DFT-PBEsol predicts that orthorhombic Ba1 O6 Sr1 Zr2 (Pmm2) has a bulk modulus of 154 GPa. DFT-PBEsol predicts that orthorhombic ordered MnSe0.5Te0.5 (C222) has a bulk modulus of 46 GPa. PET-OMAD-S (machine-learned potential) predicts that Li2PbGa (P4/mmm) has a bulk modulus of 34 GPa. rVV10 gives monoclinic S4 Sn1 Zr1 (P2/m) a bulk modulus of 37 GPa. DFT-PBEsol predicts that tetragonal Ba1 O2 Sn1 (P4mm) has a bulk modulus of 55 GPa. PET-OMat-S (machine-learned potential) predicts that Sc3LaN (Pm-3m) has a bulk modulus of 64 GPa. MACE-MPA-0 (machine-learned potential) gives tetragonal Ag2 Al1 Cu1 (P4/mmm) a bulk modulus of 101 GPa. PET-OMat-S (machine-learned potential) predicts that trigonal ordered K0.75Na0.25Hg2 (P3m1) has a bulk modulus of 14 GPa. DFT-PBEsol gives cubic zirconium nitride a bulk modulus of 270 GPa. In experiments on it, the bulk modulus is 248 GPa. DFT-PBE predicts that Li2NbAsO6 (R3) has a bulk modulus of 85 GPa. PET-OMat-S (machine-learned potential) predicts that trigonal Al1 N6 Nb4 Zr1 (P3m1) has a bulk modulus of 263 GPa. PET-OMat-S (machine-learned potential) predicts that rhombohedral Al1 In2 N7 Sc4 (R3m) has a bulk modulus of 189 GPa.